Task: estimate the HSE06+D3 result for CBrN (I4mm).
Answer: D_calc 2.112 g/cm^3, mean distance to the closest neighbouring atom 1.364 Å, lattice parameter a 5.398 Å, unit cell dimension c 5.715 Å and d_avg (Br site to first-shell neighbours) 1.778 Å
Experiment gives CBrN (Pmmn) a density of 2.015 g/cm³ (293 K).

Task: estimate the r2SCAN meta-GGA result for ordered In0.5Al0.5Se0.25S0.75 (C2/m, #12) (C2/m site ordering, fraction of unlike pairs = 40%).
Answer: D_calc 3.575 g/cm^3, mean distance to the closest neighbouring atom 2.393 Å, lattice parameter a 10.77 Å, b lattice parameter 5.816 Å, unit cell dimension c 13.64 Å and lattice angle β of the conventional cell 93.92 °

Q: What does DFT (PBEsol) give for As2 Pt1 U1 (P4/nmm, #129)?
A: The D_calc is 13.38 g/cm^3, the mean distance to the closest neighbouring atom is 2.767 Å, the lattice parameter a is 3.947 Å, the unit cell dimension c is 9.284 Å and the ⟨d_NN⟩ (Pt site, 8-fold coordination) is 2.753 Å.

Task: estimate the r2SCAN+rVV10 result for Ge1 S1 Se1 (P63mc, #186).
Answer: D_calc 4.773 g/cm^3, mean distance to the closest neighbouring atom 2.470 Å, lattice parameter a 3.507 Å, unit cell dimension c 12.00 Å and ⟨d_NN⟩ (Ge site, 6-fold coordination) 2.483 Å
Experimentally, Ge1 S1 Se1 (β) has a density of 3.6 g/cm³ (after shock compression).

Task: estimate the DFT (PBEsol) result for Al3 Co2 Cu2 Pt1 (Pmm2, #25).
Answer: D_calc 8.870 g/cm^3, mean distance to the closest neighbouring atom 2.463 Å, lattice parameter a 2.844 Å, b lattice parameter 4.069 Å, unit cell dimension c 8.427 Å and ⟨d_NN⟩ (Cu site, 12-fold coordination) 2.610 Å

Q: What does r2SCAN meta-GGA give for Ta5Pb2C3 (R-3m)?
A: The D_calc is 14.77 g/cm^3, the mean distance to the closest neighbouring atom is 2.366 Å, the lattice parameter a is 3.227 Å, the unit cell dimension c is 50.67 Å and the ⟨d_NN⟩ (Pb site, 12-fold coordination) is 3.148 Å.

Task: estimate the r2SCAN+rVV10 result for SnIrSSe3 (Pm).
Answer: D_calc 7.451 g/cm^3, mean distance to the closest neighbouring atom 2.472 Å, lattice parameter a 5.267 Å, b lattice parameter 3.729 Å, unit cell dimension c 6.580 Å and lattice angle β of the conventional cell 90.77 °

Task: estimate the r2SCAN meta-GGA result for Cs2NiH5 (P4/mmm).
Answer: D_calc 3.573 g/cm^3, mean distance to the closest neighbouring atom 1.948 Å, lattice parameter a 6.347 Å, unit cell dimension c 3.803 Å and d_avg (H site to first-shell neighbours) 1.651 Å

Q: What does r2SCAN meta-GGA give for LiCaFeO3 (C2)?
A: The D_calc is 3.755 g/cm^3, the mean distance to the closest neighbouring atom is 2.028 Å, the lattice parameter a is 5.225 Å, the b lattice parameter is 10.20 Å, the unit cell dimension c is 3.126 Å and the lattice angle β of the conventional cell is 126.7 °.

Task: estimate the r2SCAN meta-GGA result for Sn2O (P42/mnm).
Answer: D_calc 6.478 g/cm^3, mean distance to the closest neighbouring atom 2.322 Å, lattice parameter a 6.524 Å, unit cell dimension c 3.052 Å and ⟨d_NN⟩ (Sn site, 3-fold coordination) 2.502 Å

Q: What does r2SCAN meta-GGA give for Ta7 W1 (R-3m, #166)?
A: The D_calc is 16.93 g/cm^3, the mean distance to the closest neighbouring atom is 2.821 Å, the lattice parameter a is 4.642 Å, the unit cell dimension c is 22.86 Å and the ⟨d_NN⟩ (W site, 8-fold coordination) is 2.824 Å.

Q: What does DFT (PBEsol) give for Fe1 Ir1 Mn4 Ta2 (Pm, #6) (remark: not the ground state)?
A: The D_calc is 13.31 g/cm^3, the mean distance to the closest neighbouring atom is 2.347 Å, the lattice parameter a is 4.689 Å, the b lattice parameter is 4.675 Å, the unit cell dimension c is 4.723 Å and the lattice angle β of the conventional cell is 91.22 °.

Q: What does r2SCAN meta-GGA give for HgBe2Zn2STe4 (P1)?
A: The D_calc is 5.882 g/cm^3, the mean distance to the closest neighbouring atom is 2.407 Å, the lattice parameter a is 7.166 Å, the b lattice parameter is 7.188 Å, the unit cell dimension c is 10.96 Å and the ⟨d_NN⟩ (Be site, 4-fold coordination) is 2.431 Å.

Q: What does r2SCAN meta-GGA give for Na1 Se3 Sr1 Y1 (Cmcm, #63)?
A: The D_calc is 4.507 g/cm^3, the mean distance to the closest neighbouring atom is 2.773 Å, the lattice parameter a is 4.298 Å, the b lattice parameter is 13.88 Å, the unit cell dimension c is 10.78 Å and the ⟨d_NN⟩ (Na site, 4-fold coordination) is 2.654 Å.

Task: estimate the DFT (PBEsol) result for hcp lithium (P63/mmc, #194).
Answer: D_calc 0.574 g/cm^3, mean distance to the closest neighbouring atom 3.047 Å, lattice parameter a 3.047 Å, unit cell dimension c 4.991 Å and minimum nearest-neighbour distance for Li 3.047 Å
Experiment gives it a density of 0.544 g/cm³ (hcp, 78 K, X-ray diffraction) and a = 3.111 Å (β (A3, hcp), below 78 K).

Task: estimate the DFT (PBEsol) result for Fe2 Re1 Si1 (Fm-3m, #225).
Answer: D_calc 11.62 g/cm^3, mean distance to the closest neighbouring atom 2.473 Å, lattice parameter a 5.712 Å and ⟨d_NN⟩ (Re site, 8-fold coordination) 2.473 Å

Task: estimate the HSE06 hybrid DFT result for As1 F6 Li1 Rb2 (Fm-3m, #225).
Answer: D_calc 4.060 g/cm^3, mean distance to the closest neighbouring atom 2.255 Å, lattice parameter a 8.435 Å and ⟨d_NN⟩ (As site, 6-fold coordination) 2.061 Å

Q: What does DFT (PBEsol) give for Eu3 Mg4 Y1 (P4/mmm, #123)?
A: The D_calc is 4.537 g/cm^3, the mean distance to the closest neighbouring atom is 3.350 Å, the lattice parameter a is 3.888 Å, the unit cell dimension c is 15.55 Å and the ⟨d_NN⟩ (Eu site, 14-fold coordination) is 3.615 Å.

Task: estimate the r2SCAN meta-GGA result for NaCu3ZrSe2S2 (Cmm2).
Answer: D_calc 4.415 g/cm^3, mean distance to the closest neighbouring atom 2.432 Å, lattice parameter a 7.926 Å, b lattice parameter 8.649 Å, unit cell dimension c 5.782 Å and ⟨d_NN⟩ (Cu site, 4-fold coordination) 2.502 Å

Task: estimate the rev-vdW-DF2 result for Pt1 S2 Se2 Sn1 (Pm, #6).
Answer: D_calc 6.559 g/cm^3, mean distance to the closest neighbouring atom 2.512 Å, lattice parameter a 8.125 Å, b lattice parameter 3.722 Å, unit cell dimension c 9.024 Å and lattice angle β of the conventional cell 96.14 °

Task: estimate the r2SCAN meta-GGA result for Fe2B3 (Cmcm).
Answer: D_calc 6.144 g/cm^3, mean distance to the closest neighbouring atom 1.908 Å, lattice parameter a 2.959 Å, b lattice parameter 17.82 Å, unit cell dimension c 2.955 Å and d_avg (Fe site to first-shell neighbours) 2.225 Å

Q: What does r2SCAN+D3(BJ) give for 1T-TaTe2 (P-3m1)?
A: The D_calc is 8.868 g/cm^3, the mean distance to the closest neighbouring atom is 2.788 Å, the lattice parameter a is 3.695 Å, the unit cell dimension c is 6.905 Å and the ⟨d_NN⟩ (Te site, 3-fold coordination) is 2.788 Å.
Measurements on TaTe2 (P-3m1) find a = 3.7 Å (film, 1 layer, RHEED at room temperature). Measurements on TaTe2 (phase not stated) find a density of 9.4 g/cm³ (monoclinic).

Task: estimate the r2SCAN meta-GGA result for In2Ga2Al2SbN5 (C2).
Answer: D_calc 5.811 g/cm^3, mean distance to the closest neighbouring atom 2.032 Å, lattice parameter a 6.910 Å, b lattice parameter 29.23 Å, unit cell dimension c 4.898 Å and lattice angle β of the conventional cell 134.7 °

Q: What does DFT (PBEsol) give for Al5 Ir6 Si1 (Cmmm, #65)?
A: The D_calc is 13.66 g/cm^3, the mean distance to the closest neighbouring atom is 2.556 Å, the lattice parameter a is 4.266 Å, the b lattice parameter is 12.81 Å, the unit cell dimension c is 5.858 Å and the ⟨d_NN⟩ (Ir site, 14-fold coordination) is 2.760 Å.